Calculated properties

According to r2SCAN, alpha-Na2PtO3 (C2/c) has a volume of 11.2 Å³/atom. Experimentally, it has a volume of 11.23 Å³/atom (diffraction).
According to r²SCAN+U, CeTm2O4 (R-3m, no. 166) has a volume of 13.8 Å³/atom.
At the r2SCAN level, Zn2Co3IrS8 (P-43m, no. 215) shows a volume of 16.3 Å³/atom.
At the r2SCAN level, SrInSbO5 (Fddd, no. 70) (ISPIN = 1) shows a volume of 13.4 Å³/atom.
According to PBEsol, Hf17Pd6Cu2 (I4/mmm) has a volume of 18.8 Å³/atom.
At the r²SCAN+rVV10 level, Zr2WO7 (P21, no. 4) shows a volume of 12.0 Å³/atom.
According to HSE06, Ba2Ni2O5 (R32, no. 155) has a volume of 18.6 Å³/atom.
According to r²SCAN+rVV10, Mn3InGaAs4 (P3m1, no. 156) has a volume of 19.5 Å³/atom.